Q: What does HSE03 give for Mo4ReS9Te in Cm ((001) plane strained biaxially by -1.6%)?
A: The calculated band gap is 0.00 eV.

Task: estimate the SevenNet-l3i5 (machine-learned potential) result for La3Cu4Al4 in I-43m.
Answer: enthalpy of formation -0.35 eV atom⁻¹

Task: estimate the PET-MAD-S 1.6 (machine-learned potential) result for Li2C2N2SeS in Pm.
Answer: lowest ω_opt(Γ) (< 0 if imaginary) 51.10 1/cm

Q: What does PBEsol give for Rb2AgBiF6 in Fm-3m?
A: The median optical transition energy is 7.902 eV.

Task: estimate the PBEsol+SOC result for Ti3MoRu3Co in P4mm.
Answer: magnetization M 0.19 Bohr magnetons per atom

In the lab, NbNi3 (Pmmn) shows a formation enthalpy of -127.2 kJ/mol (powder, calorimetry).
Task: estimate the SOGGA11 result for NbNi3 in R-3m.
Answer: enthalpy of formation -0.25 eV atom⁻¹

Q: What does HSE03 give for WNi4Al in F-43m (remark: doubtful; without LO-TO splitting)?
A: The maximum zone-center phonon frequency (no LO-TO splitting) is 436 1/cm.

Q: What does r2SCAN+D3(BJ) give for C3H3BrN2O3 in P21/m (+1% equibiaxial strain in (001), other strain components zero) (remark: doubtful)?
A: The hole effective mass mh* harmonically averaged over directions is 2.916 m0.

Task: estimate the HSE06 result for Y2LuHf3Ir6 in Immm.
Answer: DOS within ~0.4 eV of EF 0.395 states/eV per atom

Task: estimate the r2SCAN result for MgNb2O5 in Cmcm.
Answer: enthalpy of formation -2.80 eV atom⁻¹

Task: estimate the PBEsol result for Y2IrCo3 in R-3m (remark: doubtful: it relaxed to a cell whose proportions differ from the given one's by over 8%; without LO-TO splitting).
Answer: maximum zone-center phonon frequency (no LO-TO splitting) 254 1/cm

Task: estimate the PBEsol result for TaCu4Al3 in P4/mmm.
Answer: lowest ω_opt(Γ) (< 0 if imaginary) 85.16 1/cm

Task: estimate the r2SCAN result for V9Nb2 in C2/m.
Answer: DOS within ~0.4 eV of EF 1.529 states/eV per atom

Task: estimate the LAK result for Nb4TiSe8Te2 in P3m1.
Answer: DOS within ~0.4 eV of EF 0.512 states/eV per atom

Q: What does PBEsol give for MgZrBi in P4/nmm (remark: without LO-TO splitting)?
A: The maximum zone-center phonon frequency (no LO-TO splitting) is 237 1/cm.

Task: estimate the HSE06 result for In2TiF6 in P-3m1 (+0.8% [1-100] uniaxial strain).
Answer: a-axis length 6.023 Å, cell parameter along the c axis 4.884 Å, crystallographic density Dx 4.269 g/cm^3, average nearest-neighbor distance 2.074 Å, min. F–1NN distance 1.875 Å and first-shell F bond distance (max.) 1.876 Å

Task: estimate the MACE-MPA-0 (machine-learned potential) result for WNi4Pd2Zn in P-4m2.
Answer: G_VRH 78.85 GPa, Young's modulus (Voigt–Reuss–Hill average) 206.4 GPa, elastic modulus C11 266.3 GPa, elastic modulus C12 157.7 GPa, elastic modulus C13 137.5 GPa and elastic modulus C33 229.2 GPa

Task: estimate the r2SCAN+D3(BJ) result for Fr2AsOF5 in I4mm.
Answer: CBM effective mass 0.66 m0

Q: What does PBEsol give for CaNi2Sb2 in P4/nmm?
A: The DOS within ~0.2 eV of EF is 0.540 states/eV per atom and the energy relative to the I4/mmm phase is -34.07 meV per atom.

Task: estimate the r2SCAN+D3(BJ) result for FeI4 in I-42m.
Answer: cell volume per atom 38.2 Å^3/atom

Q: What does LAK give for Pb4GeSi7 in P3m1 (at 4 GPa) (remark: doubtful: the cell's symmetry or starting geometry may have kept it from a lower structure)?
A: The DOS within ~0.4 eV of EF is 0.384 states/eV per atom.

Task: estimate the r2SCAN result for PtGe in P63/mmc (same cell size and shape as NiGe).
Answer: average nearest-neighbor distance 2.413 Å and ⟨dNN⟩ (Pt site, 8-fold coordination) 2.421 Å

Task: estimate the PET-OMat-S+D3(BJ) (machine-learned potential) result for C7H6N4S in P-1 (remark: without LO-TO splitting).
Answer: maximum zone-center phonon frequency (no LO-TO splitting) 3076 1/cm

Q: What does PBEsol give for Fe2Pt2Ni3 in Cmmm (+0.5% [100] uniaxial strain)?
A: The first-shell Pt bond distance (max.) is 2.761 Å and the mean lateral strain ε_lat is -0.150 %.

Task: estimate the r2SCAN result for MgPd2Si2 in Cmcm.
Answer: crystallographic density Dx 5.970 g/cm^3, average nearest-neighbor distance 2.502 Å, a-axis length 6.923 Å, lattice parameter b 5.504 Å, cell parameter along the c axis 8.563 Å and ⟨dNN⟩ (Pd site, 4-fold coordination) 2.446 Å

Experimentally, BaBiBS4 (C2/m) has a band gap of 2.34 eV (experimental value quoted from Geng et al.).
Q: What does optB86b-vdW give for BaBiBS4 in C2/m?
A: The calculated band gap is 1.99 eV.

Q: What does LDA give for LaPb in I41/amd?
A: The DOS within ~0.2 eV of EF is 0.715 states/eV per atom and the average band velocity magnitude at EF is 5.310 10⁵ m/s.

Task: estimate the r2SCAN result for MgHg8 in I4/mmm.
Answer: crystallographic density Dx 12.32 g/cm^3, average nearest-neighbor distance 3.168 Å, a-axis length 10.18 Å, cell parameter along the c axis 4.236 Å and ⟨dNN⟩ (Hg site, 12-fold coordination) 3.271 Å

As measured, AgSbS2 (C2/c) has a volume of 23.17 Å³/atom (diffraction).
Q: What does r2SCAN give for AgSbS2 in R-3m?
A: The cell volume per atom is 21.2 Å^3/atom.

Q: What does PBEsol+DMFT give for Rh4Co5 in I4/mmm?
A: The largest persistent d-electron local moment in the paramagnet is 0.787 μ_B, the largest instantaneous d-shell moment m_inst is 1.662 μ_B and the quasiparticle mass enhancement factor m*/mb is 1.944.

Q: What does PBEsol give for Ag3CuRu2 in Amm2 ((001) plane strained biaxially by -1.5%)?
A: The cell volume per atom is 14.6 Å^3/atom.

Q: What does PET-OMAD-S (machine-learned potential) give for Sr2TiPtO6 in Fm-3m?
A: The cell volume per atom is 12.0 Å^3/atom.